| formula | space group | system | theory | remark | result | experiment |
|---|---|---|---|---|---|---|
| Hf2GeO6 | P-3m1 | - | SevenNet-0 (machine-learned potential) | - | E_f -2.68 eV per atom | - |
| C2TaZr | R-3m | [0001]–[1-100] shear strain: +1.2% | PBE | - | average nearest-neighbour interatomic distance 2.259 Å; minimum first-shell distance around Zr 2.317 Å; longest Zr–X distance (X = first-shell neighbor) 2.338 Å | - |
| Cu2GaInO4 | P-3m1 | - | PBEsol | doubtful | hole effective mass mh* harmonically averaged over directions 2.931 m_e | - |
| NiGe | F-43m | - | PET-OMat-S (machine-learned potential) | - | average volume per atom 18.8 A^3/atom | NiGe (Pnma): volume = 13.40 Å³/atom (diffraction) |
| ordered WSe0.5Te1.5 | P-3m1 | ordered, space group P-3m1, 5% unlike pairs | optB88-vdW | doubtful: it includes the strain energy of another functional's geometry | E_f -0.06 eV per atom | - |
| KLiMn3O6 | C2 | at 12 GPa | PBE+U | doubtful | hole effective mass mh* harmonically averaged over directions 7.672 m_e | - |
| In2O6SnZn | P-6m2 | at 3 gigapascals | r²SCAN+D3(BJ)-ATM | - | average volume per atom 12.4 A^3/atom | - |
| InGaO3 | Pm-3m | - | r2SCAN | - | average volume per atom 11.0 A^3/atom | InGaO3 (P63/mmc): volume = 11.42 Å³/atom (diffraction) |
| ordered Sn0.5Ge0.25Si0.25 | R3m | - | SevenNet-l3i5 (machine-learned potential) | - | bulk modulus 56 GPa | - |
| HfMo2Si2 | I4/mmm | - | LDA | doubtful: it includes the strain energy of another functional's geometry | E_f -0.31 eV per atom | - |
| Cd2SSe | P3m1 | - | PBEsol | - | average electron effective mass 0.08 m_e | - |
| GaInSSe | P-6m2 | - | r²SCAN+D3(BJ) | - | average volume per atom 25.5 A^3/atom | - |
| CdSSeSn | P4/mmm | at 3 gigapascals | LDA | - | average volume per atom 21.6 A^3/atom | - |
| MgO4SnZn2 | P-42m | +0.8% strain applied along the [001] axis | MACE-MPA-0+D3(BJ) (machine-learned potential) | - | strain energy per atom 0.109 meV per atom; tension-positive uniaxial stress 0.327 GPa | - |
| CN3Ti4 | Cmmm | - | LDA | - | average volume per atom 9.2 A^3/atom | - |
| AlW2 | Fmmm | - | PBEsol | without LO-TO splitting | highest-frequency Γ mode without LO–TO splitting 357 cm^-1 | - |